DFT results

compound; space group; case; method; remark; result; measured
monoclinic Sr₂Ag; C2/m, #12; (010) face, 8.6 Å thick layer; HSE06; doubtful: it includes the strain energy of another functional's geometry; surface energy 0.47 J/m2; -
tetragonal AgHg₂BSe₄; I4̄, #82; Au at the Ag position (Au_Ag), 1 out of 4; BEEF-vdW; doubtful: it includes the strain energy of another functional's geometry; substitution energy 0.49 eV; -
Y8Ge5S; I-4; -; BEEF-vdW; -; density of states within about 0.4 eV of the Fermi level 0.690 states/eV per atom; -
GaSn15Si12Ge20; P1; -; LDA; -; density of states within about 0.4 eV of the Fermi level 0.110 states/eV per atom; -
tetragonal Hf₂AgZn₂; P4/mbm, #127; (101) face, 10.2 Å thick layer; MS1; -; density of states within about 0.2 eV of the Fermi level 0.764 states/eV per atom; -
orthorhombic AuCu₅Zn₂; Pbam, #55; Ni at the Au position (Ni_Au), 1 out of 4; r2SCAN; -; density of states within about 0.4 eV of the Fermi level 0.291 states/eV per atom; -
MgCd2S2Te; P3m1; -; OFR2; -; hole mass (harmonic mean over directions) 0.275 m_e; -
monoclinic ordered SnSe₀.₅S₀.₅; Pm, #6; -; mBEEF; -; median energy of the optical transitions 2.530 eV; -
rhombohedral In₄AlN₂As₃; R3m, #160; (112̄0) face, 3.9 Å thick layer; HSE12; -; calculated band gap 2.75 eV; -
rhombohedral ordered Ag₃In₀.₅Al₀.₅; R3̄, #148; (112̄0) face, 11.5 Å thick layer; PBEsol; -; work function 4.22 eV; -
CoAuIn; P3m1; -; vdW-DF-cx; -; "density of states within about 0.2 eV of the Fermi level 0.811 states/eV per atom; spin polarisation near the Fermi level -38.44 %; largest spin moment on one atom 0.986 μB"; -
monoclinic MgSnSi₂O₆; C2/c, #15; neutral Mg-on-Sn antisite (Mg_Sn), supercell size: 60 atoms, reference: pure elements; HSE06; -; defect formation energy -3.06 eV; -
Cs2CaI2Cl2; I4/mmm; -; r2SCAN; doubtful: two programs disagree under PBEsol; mean electron mass 0.44 m_e; -
monoclinic Cs₂PbZn₂S₄; C2/m, #12; -; HSE06; -; calculated smallest direct gap 2.636 eV; -
trigonal CsLiTeBr₆; P312, #149; -; PBEsol; -; bulk modulus 11 GPa; -
C40 CrSi2; P6222; Co substituting for Si, 1 in 18; N12-SX; doubtful: the step to a band edge, which was taken from another method's bands, may not hold here; "calculated widest gap near the Fermi level 0.217 eV; calculated gap between filled and empty levels 0.217 eV"; undoped CrSi2 (P6222): band gap = 0.35 eV
trigonal Zn₆Se₅Te; P31m, #157; (101̄0) face, 12.1 Å thick layer; OFR2; -; electron affinity 3.69 eV; -
hexagonal TaRuGe; P6̄m2, #187; (112̄0) face, 4.3 Å thick layer; HSE06; doubtful: it includes the strain energy of another functional's geometry; surface energy 2.22 J/m2; -
Si3CSn2; Cm; (010) surface, 7.7 Å film; optB88-vdW; -; work function 4.80 eV; -
tetragonal ScIn₂AlN₄; I4̄, #82; (100) face, 7.2 Å thick layer; MS0; doubtful: it includes the strain energy of another functional's geometry; surface energy 2.90 J/m2; -
monoclinic La₂ZnTiO₆; P2₁/c, #14; (010) face, 11.2 Å thick layer; HSE12s; -; calculated band gap 4.99 eV; bulk La2ZnTiO6 (P21/c): band gap = 3.9 eV (powder, diffuse reflectance)
rhombohedral Hf₆ZrCN₆; R3m, #160; -; r2SCAN; -; density of states within about 0.4 eV of the Fermi level 0.278 states/eV per atom; -
orthorhombic NiSi; Pmmn, #59; Zn at the Si position (Zn_Si), 1 out of 16; HSE06; -; substitution energy 0.24 eV; -
monoclinic CaCdI₄; C2/m, #12; sheet, number of layers: 2; HSEsol; -; "calculated smallest direct gap 3.466 eV; hole mass (harmonic mean over directions) 0.990 m_e"; -